DFT results

Task: estimate the DFT-r2SCAN result for CaPdBN (space group P4/nmm).
Answer: density 5.28 g/cm³, energy above competing phases 6 meV/atom, cohesive energy 5.33 eV/atom and states at Fermi level 0.09 per eV per atom

Task: estimate the DFT-r2SCAN result for CoSn (space group P6/mmm).
Answer: shear modulus 82 GPa and Young's modulus 206 GPa

Q: What does DFT-r2SCAN give for YCu5O8Cl (space group Immm) (element: Li)?
A: The mean binding energy of Li in the voids is 4.43 eV per atom, the mean voltage on filling with Li is 4.43 V, the swelling on filling with Li is 1.1 %, the energy above rivals once filled with Li is 25 meV per atom and the mean voltage of filling it with Li is 4.43 V.

Task: estimate the DFT-PBE result for tetragonal beta-Bi2O3.
Answer: formation energy -1.18 eV per atom
When Bi2O3 (P21/c) is measured, the formation enthalpy is -573.9 kJ/mol.

Task: estimate the r2SCAN+U result for K2CoVO4(OH) (space group P21).
Answer: density 2.82 g/cm³

Task: estimate the DFT-PBE result for Nb2Ru5SnB2 (space group P4/mbm).
Answer: volume 13.6 Å³ per atom

Q: What does DFT-PBE give for NaGaSe2 (space group Pna21) (no spin)?
A: The formation energy is -0.85 eV per atom.

Task: estimate the DFT-r2SCAN result for MoNi4Be5 (space group P4/mmm).
Answer: density 6.68 g/cm³, energy above competing phases 61 meV/atom, cohesive energy 4.68 eV/atom and states at Fermi level 0.43 per eV per atom

Task: estimate the the RPA on the volume (on PBEsol's orbitals) result for Cs4I3Cl (space group P4/mmm).
Answer: volume by the RPA 43.51 Å³ per atom

Q: What does r2SCAN+rVV10 give for NaAs2F7 (space group Imm2)?
A: The volume is 13.5 Å³ per atom.

Task: estimate the r2SCAN+rVV10 result for Na2Al2O(BO3)2 (space group P312).
Answer: net magnetic moment 0.00 μB per atom

Task: estimate the DFT-r2SCAN result for Sc3RhC4 (space group Immm).
Answer: density 5.12 g/cm³, energy above competing phases -23 meV/atom, cohesive energy 6.61 eV/atom and states at Fermi level 0.31 per eV per atom

Task: estimate the DFT-r2SCAN result for LiOs2B (space group P63/mmc).
Answer: density 13.42 g/cm³, cohesive energy 5.80 eV/atom and states at Fermi level 0.73 per eV per atom

Task: estimate the r2SCAN+rVV10 result for CuGaGeTe4 (space group I-4).
Answer: shear modulus 24 GPa and Young's modulus 60 GPa

Task: estimate the r2SCANh result for CuPt-ordered GaAlAs2 (space group R3m).
Answer: volume 22.7 Å³ per atom

Task: estimate the HSEsol result for BaBeSi2Te6 (space group C2).
Answer: calculated band gap 1.22 eV

Task: estimate the DFT-r2SCAN result for Na2CdCl4 (space group Pbam).
Answer: bulk modulus 29 GPa

Task: estimate the DFT-PBE result for TlAg3Te2 (space group Ama2).
Answer: net magnetic moment 0.00 μB per atom

Q: What does DFT-r2SCAN give for NaMnAs (space group P-62m)?
A: The calculated band gap is 0.10 eV.

Task: estimate the DFT-r2SCAN result for HfNiPdAl (space group P4/nmm).
Answer: density 10.24 g/cm³, cohesive energy 5.41 eV/atom and states at Fermi level 0.61 per eV per atom

Task: estimate the DFT-r2SCAN result for VW2Os (space group P42/mmc).
Answer: net magnetic moment 0.00 μB per atom

Q: What does DFT-HSE06 give for w-BN (space group P63mc)?
A: The volume is 5.8 Å³ per atom.
Experiment gives BN (F-43m) a volume of 5.91 Å³/atom (diffraction).

Q: What does r2SCAN+U give for FeV2SbO8 (space group Immm)?
A: The density is 5.40 g/cm³ and the energy above competing phases is 6 meV/atom.

Task: estimate the DFT-r2SCAN result for GdIr4Sn (space group F-43m).
Answer: density 16.36 g/cm³, energy above competing phases 167 meV/atom, cohesive energy 6.29 eV/atom and states at Fermi level 1.17 per eV per atom

Q: What does DFT-r2SCAN give for Y3NiSi3 (space group Imm2)?
A: The volume is 20.4 Å³ per atom.

Task: estimate the DFT-r2SCAN result for ThFe2Ge2 (space group I4/mmm).
Answer: density 9.21 g/cm³, energy above competing phases -7 meV/atom, cohesive energy 5.03 eV/atom and states at Fermi level 0.36 per eV per atom

Task: estimate the DFT-r2SCAN result for namansilite (NaMnSi2O6).
Answer: density 3.60 g/cm³, energy above competing phases -14 meV/atom and cohesive energy 5.72 eV/atom
In the lab, it shows a density of 3.51 g/cm³ (clinopyroxene).

Task: estimate the DFT-PBE result for Cu2FeNbS4 (space group P-42m).
Answer: calculated band gap 0.64 eV

Task: estimate the r2SCAN+U result for Mn5CrO8 (space group C2/m).
Answer: volume 11.1 Å³ per atom

Q: What does r2SCAN+D4 give for P4S3I2 (space group R3m)?
A: The calculated band gap is 1.61 eV.

Q: What does a learned potential, on a structure that the potential relaxed and DFT didn't give for TlMn3Te4 (space group P63/mmc)?
A: The volume by a learned potential, on a structure that it relaxed and DFT didn't is 26.66 Å³ per atom, the formation energy by a learned potential, on a structure that it relaxed and DFT didn't is -0.469 eV per atom and the energy above rivals by a learned potential, on a structure that it relaxed and DFT didn't is 9 meV per atom.

Q: What does DFT-r2SCAN give for NaLaNiRhO6 (space group Cm)?
A: The volume is 11.3 Å³ per atom.